Simulation summary

| Crystal | Symmetry | Case | experiment | Functional | Remark | Result |
|---|---|---|---|---|---|---|
| LuNbS4 | C2/c | - | - | SevenNet-0 (machine-learned potential) | without LO-TO splitting | highest optical phonon frequency at Γ 426 cm^-1 |
| Mg2ZnCd3Se4Te2 | P1 | - | - | HSE06 hybrid DFT | doubtful: it includes the strain energy of another functional's geometry | formation energy referenced to the Cm phases of MgZn2Se2Te and MgCd2Se2Te 1.285 meV atom⁻¹ |
| CdSiN2 | I-42d | P = 15 GPa | - | HSE06 hybrid DFT | - | computed band gap 3.44 eV |
| CuGePSe | R3m | - | - | r2SCAN meta-GGA | - | density of states within about 0.2 eV of the Fermi energy 0.129 states/eV per atom |
| Li2HfI6 | P-31m | - | - | HSE06+BSE | - | EB of the lowest-lying direct exciton 0.788 eV; optical gap (lowest bright exciton) 2.423 eV |
| FeNbO4 | Pnc2 | - | FeNbO4 (monoclinic, P2/c): highest zone-centre phonon 818 cm⁻¹ (Ag, highest Raman-active mode, Raman spectroscopy) | r2SCAN meta-GGA | not the ground state; without LO-TO splitting | highest optical phonon frequency at Γ 834 cm^-1 |
| CaSi2 | P6/mmm | lattice parameters set to BaSi2 values | unstrained CaSi2 (layered Zintl phase, R-3m): highest zone-centre phonon 415 cm⁻¹ (powder, Raman spectroscopy) | PBEsol+U | without LO-TO splitting | highest optical phonon frequency at Γ 433 cm^-1 |
| Ba2OsH6 | Fm-3m | - | - | revTPSS | - | computed band gap 2.11 eV |
| Co2ZnGe | Cmmm | - | - | HISS | - | volume 11.2 Å³ per atom |
| Li2ZnCl4 | P-42m | - | - | SG4 | - | static dielectric constant ε0 4.9 |
| ZnCd3Sb8 | P1 | - | - | HSE06 hybrid DFT | - | largest normal-mode wavenumber at the simulation cell's Brillouin-zone center 191.6 cm^-1; formation energy referenced to the Pna21 phases of ZnSb2 and CdSb2 4.898 meV atom⁻¹ |
| Fr2MnCl6 | Fm-3m | - | - | PBEsol+U | - | largest on-site spin moment 3.401 Bohr magnetons |
| Cd3Hg2Zn3S8 | P3m1 | (0001) in-plane biaxial strain of -3%, no out-of-plane cell relaxation | - | HSE06 hybrid DFT | - | ⟨dNN⟩ 2.401 Å; distance from cadmium to the closest atom in its first coordination shell 2.473 Å; longest Cd bond length in the first coordination shell 2.492 Å |
| cubic perovskite LaFeO3 | - | - | LaFeO3 (Pnma): highest zone-centre phonon 642 cm⁻¹ (at 80 K, by Raman scattering, on a powder) | HSE06 hybrid DFT | without LO-TO splitting | highest optical phonon frequency at Γ 621 cm^-1 |
| In2Al3As4Sb | R3m | - | - | DFT (PBEsol) | - | direction-averaged hole mass mh (harmonic mean) 0.125 m₀; Voigt–Reuss–Hill shear modulus 31.26 GPa; Young's modulus (Voigt–Reuss–Hill average) 79.99 GPa; single-crystal elastic constant C11 107.5 GPa; single-crystal elastic constant C12 39.19 GPa |
| CaMgS2 | Cmcm | - | - | DFT (PBEsol) | - | lowest Γ-point phonon frequency excluding acoustic modes (imaginary reported as negative) 82.70 cm^-1; ε∞ (isotropic average) 4.971; direction-averaged n(0) 2.230 |